First-principles data

Formula	Symmetry	Functional	Result	experimental value
YbAgGe	P-62m, No. 189	HSE06+D3	magnetic moment 0.00 Bohr magnetons per atom	-
chrysoberyl (BeAl2O4)	-	HSE	lattice parameter along the a axis 9.395 Å; unit-cell parameter b 5.469 Å; cell parameter along the c axis 4.419 Å	a = 9.404, b = 5.476, c = 4.427 Å (diffraction, on the paper's own axes)
filled skutterudite PrRu4P12	-	rev-vdW-DF2	E_form -0.69 eV/atom	-
NaI	Fm-3m, No. 225	HSE	atomic volume 34.2 Å^3/atom	volume 33.90 Å³/atom (diffraction)